Calculated properties

Within an estimate of Ce³⁺'s light (r2SCAN+U ΔSCF and a learned potential's force constants), NaLi₂SrCaPN₄ (space group P2₁) is found to have an estimated Stokes shift of the Ce³⁺ emission of 0.39 eV and a predicted full width at half maximum of each of the two Ce³⁺ emission sub-bands at 300 K of 260 meV. Ba3CaMgSi2N6 (space group P-1) was studied in an estimate of Ce³⁺'s light (r2SCAN+U ΔSCF and a learned potential's force constants), where its estimated Stokes shift of the Ce³⁺ emission equals 0.58 eV and its predicted full width at half maximum of each of the two Ce³⁺ emission sub-bands at 300 K equals 317 meV. Within an estimate of Ce³⁺'s light (r2SCAN+U ΔSCF and a learned potential's force constants), LiSrCaMg2ScN4 (space group P21/m) is found to have an estimated Stokes shift of the Ce³⁺ emission of 0.23 eV and a predicted full width at half maximum of each of the two Ce³⁺ emission sub-bands at 300 K of 198 meV. Within an estimate of Ce³⁺'s light (r2SCAN+U ΔSCF and a learned potential's force constants), Li₂SrSiO₄ (space group P3₁21) is found to have an estimated Stokes shift of the Ce³⁺ emission of 0.25 eV and a predicted full width at half maximum of each of the two Ce³⁺ emission sub-bands at 300 K of 214 meV. Within an estimate of Ce³⁺'s light (r2SCAN+U ΔSCF and a learned potential's force constants), Li₈Sr₃Ca₃CuP₃N₁₂ (space group P2₁) is found to have an estimated Stokes shift of the Ce³⁺ emission of 0.45 eV and a predicted full width at half maximum of each of the two Ce³⁺ emission sub-bands at 300 K of 283 meV. Within an estimate of Ce³⁺'s light (r2SCAN+U ΔSCF and a learned potential's force constants), Rb₂GdScO₄ (space group Pbcn) is found to have an estimated Stokes shift of the Ce³⁺ emission of 0.29 eV and a predicted full width at half maximum of each of the two Ce³⁺ emission sub-bands at 300 K of 234 meV. Within an estimate of Ce³⁺'s light (r2SCAN+U ΔSCF and a learned potential's force constants), GdInBr₆ (space group C2) is found to have an estimated Stokes shift of the Ce³⁺ emission of 0.45 eV and a predicted full width at half maximum of each of the two Ce³⁺ emission sub-bands at 300 K of 258 meV. Within an estimate of Ce³⁺'s light (PBEsol ΔSCF and a learned potential's force constants), Cs₂CaAt₂I₂ (space group I4/mmm) is found to have an estimated Stokes shift of the Ce³⁺ emission of 0.18 eV and a predicted full width at half maximum of each of the two Ce³⁺ emission sub-bands at 300 K of 163 meV. Within an estimate of Ce³⁺'s light (r2SCAN+U ΔSCF and a learned potential's force constants), Sr₆MgHf(BO₃)₆ (space group R3̄) is found to have an estimated Stokes shift of the Ce³⁺ emission of 0.61 eV and a predicted full width at half maximum of each of the two Ce³⁺ emission sub-bands at 300 K of 318 meV. Ba₄Sr₄Y₄Al₃SiO₁₇N₂F (space group Cm) (site: Y2) was studied in an estimate of Ce³⁺'s light (r2SCAN+U ΔSCF and a learned potential's force constants), where its estimated Stokes shift of the Ce³⁺ emission equals 0.30 eV and its predicted full width at half maximum of each of the two Ce³⁺ emission sub-bands at 300 K equals 223 meV. Within an estimate of Ce³⁺'s light (PBEsol ΔSCF and a learned potential's force constants), Lu₃AlO₆ (space group R3̄) is found to have an estimated Stokes shift of the Ce³⁺ emission of 0.13 eV and a predicted full width at half maximum of each of the two Ce³⁺ emission sub-bands at 300 K of 153 meV. Within an estimate of Ce³⁺'s light (PBEsol ΔSCF and a learned potential's force constants), BaSrLaAlO₅ (space group Pbcm) is found to have an estimated Stokes shift of the Ce³⁺ emission of 0.27 eV and a predicted full width at half maximum of each of the two Ce³⁺ emission sub-bands at 300 K of 213 meV. Ca₃SiO₅ (space group P4/ncc) was studied in an estimate of Ce³⁺'s light (r2SCAN+U ΔSCF and a learned potential's force constants), where its estimated Stokes shift of the Ce³⁺ emission equals 0.35 eV and its predicted full width at half maximum of each of the two Ce³⁺ emission sub-bands at 300 K equals 246 meV. Within an estimate of Ce³⁺'s light (PBEsol ΔSCF and a learned potential's force constants), Cs₃Gd₂I₉ (space group P6₃/mmc) is found to have an estimated Stokes shift of the Ce³⁺ emission of 0.35 eV and a predicted full width at half maximum of each of the two Ce³⁺ emission sub-bands at 300 K of 224 meV. Within an estimate of Ce³⁺'s light (r2SCAN+U ΔSCF and a learned potential's force constants), BaInI₃ (space group P2₁/c) is found to have an estimated Stokes shift of the Ce³⁺ emission of 0.15 eV and a predicted full width at half maximum of each of the two Ce³⁺ emission sub-bands at 300 K of 149 meV. CaZn(SO4)2 (space group P-4n2) was studied in an estimate of Ce³⁺'s light (r2SCAN+U ΔSCF and a learned potential's force constants), where its estimated Stokes shift of the Ce³⁺ emission equals 0.26 eV and its predicted full width at half maximum of each of the two Ce³⁺ emission sub-bands at 300 K equals 199 meV.